DFT results

NbPS (Immm) by optB88-vdW -> lowest zone-center optical phonon frequency (negative if imaginary) 102.0 cm^-1
W5Al (Cmmm) by r2SCAN -> orientationally averaged unscreened plasma frequency 3.697 eV, direction-averaged ρλ 12.56 10⁻¹⁶ Ω m²
A15 Fe (Pm-3n) by MS-B86bl -> volume 11.8 Å^3/atom [experiment: Fe (Im-3m): volume = 11.64 Å³/atom (10 K, diffraction)]
orthorhombic Sc3SeW2 (Immm, no. 71) by PET-OMAD-S (machine-learned potential) (remark: without LO-TO splitting) -> highest-frequency Γ mode without LO–TO splitting 417 cm^-1
tetragonal MgNaSb (P4/nmm, no. 129) by PBEsol -> formation energy from the elements -0.51 eV/atom
orthorhombic GeHfO8Sn2 (Pmmm, no. 47) by PBEsol (remark: doubtful) -> mean clamped-ion dielectric constant 4.785, directionally averaged lattice thermal conductivity κL at 300 K 17.32 W m-1 K-1, directionally averaged lattice thermal conductivity at 300 K without isotope scattering 17.60 W m-1 K-1, mean long-wavelength refractive index 2.187
Cd4HgS3Te2 (R3m) by SevenNet-0+D3(BJ) (machine-learned potential) -> volume 28.9 Å^3/atom
orthorhombic BaGaGeSr (Amm2, no. 38) by PET-OMat-S (machine-learned potential) -> formation energy from the elements -0.51 eV/atom
orthorhombic AsCdPSn (I2_12_12_1, no. 24) by HSE06 -> calculated bandgap 0.70 eV
GeIn2S2Te2 (R3m) by rVV10 -> formation energy from the elements -0.36 eV/atom
MgZn4SSe4 (I-4m2), +2% uniaxial strain along [001], other dimensions held by SevenNet-l3i5 (machine-learned potential) -> lowest zone-center optical phonon frequency (negative if imaginary) 44.33 cm^-1
trigonal Hf2PtSnTe8 (P3m1, no. 156) by EV93 -> mean density of states in a window of roughly ±0.4 eV centred on EF 0.284 states/eV per atom
hexagonal MoP (P-6m2, no. 187), [1-100] axis strained uniaxially by +0.8% by PBEsol+DMFT -> largest persistent d-electron local moment in the paramagnet 0.100 μB, largest instantaneous d-shell moment m_inst 1.718 μB, quasiparticle mass renormalization 1.092
tetragonal Al2CaNiZn (I4mm, no. 107) by PBEsol+DMFT -> largest persistent d-electron local moment in the paramagnet 0.040 μB, largest instantaneous d-shell moment m_inst 0.910 μB, quasiparticle mass renormalization 1.070
tetragonal AlCuGa4Te8 (P-42m, no. 111) by mTASK -> electron band mass 0.22 m0
Pt2AuCu (P4/mmm) by PET-OMat-S (machine-learned potential) -> formation energy from the elements -0.03 eV/atom
rhombohedral Cd2Mg2SeTe3 (R3m, no. 160) by r2SCAN+D3(BJ) -> mean clamped-ion dielectric constant 5.924, mean long-wavelength refractive index 2.434
V4W (I4/m) by HSE06 -> lowest zone-center optical phonon frequency (negative if imaginary) 167.4 cm^-1
HfSi3C4 (R3m) by optB88-vdW (remark: doubtful: it includes the strain energy of another functional's geometry) -> formation energy from the elements -0.20 eV/atom
orthorhombic AgGaZr2 (Pmm2, no. 25) by PET-MAD-S 1.6 (machine-learned potential) (remark: doubtful) -> volume 19.3 Å^3/atom
tetragonal FLaTe (P4/nmm, no. 129) by PET-OMAD-S (machine-learned potential) (remark: without LO-TO splitting) -> highest-frequency Γ mode without LO–TO splitting 228 cm^-1
tetragonal PtS, [100] axis strained uniaxially by -1.5% by rev-vdW-DF2 (remark: without LO-TO splitting) -> highest-frequency Γ mode without LO–TO splitting 461 cm^-1
tetragonal AlMgMn2Sc (I-4m2, no. 119) by r2SCAN -> calculated bandgap 0.00 eV
tetragonal FeNiPt2 (P4/mmm, no. 123), [001] axis strained uniaxially by -2.25% by PBEsol (remark: without LO-TO splitting) -> highest-frequency Γ mode without LO–TO splitting 243 cm^-1